DFT results

MACE-MPA-0 (machine-learned potential) run on orthorhombic tridymite (SiO2) (C2221) finished: average volume per atom = 16 Å³ per atom [experiment: volume = 15.08 Å³/atom (diffraction)]
r2SCAN run on YAsTe (P4/nmm), at 4.5 GPa finished: average volume per atom = 24 Å³ per atom
LDA run on MgTe (magnesium telluride) (F-43m), uniaxial [001] strain of -1.2% finished: average volume per atom = 32 Å³ per atom [experiment: unstrained MgTe (P63mc): volume = 32.42 Å³/atom (diffraction)]
PBEsol run on rubidium actinium yttrium selenide (Rb2AcYSe4) (P2/m) finished: average volume per atom = 32 Å³ per atom
vdW-DF-cx run on ordered Zr0.25Ti0.75Si (Cm), uniaxial [100] strain of +2% finished: average volume per atom = 16 Å³ per atom
PBEsol run on barium strontium platinum germanide (BaSrPtGe) (R3m) finished: average volume per atom = 35 Å³ per atom
HSE06 run on Ti2TaNbGe4As4 (I4mm) finished: average volume per atom = 17 Å³ per atom
HSE06+D3 run on ScClI2 (C2/m) finished: average volume per atom = 37 Å³ per atom
r2SCAN run on CaZnOS (calcium zinc oxysulfide) (P3m1) finished: average volume per atom = 17 Å³ per atom
PBEsol run on Sc3AlN4 (Pm-3m), at 4 GPa finished: average volume per atom = 10 Å³ per atom
r2SCAN run on strontium cobalt oxide (Sr3CoO6) (C2/m) finished: average volume per atom = 14 Å³ per atom
LDA run on MnP-type PdSi (Pnma) finished: average volume per atom = 14 Å³ per atom [experiment: volume = 14.65 Å³/atom (diffraction)]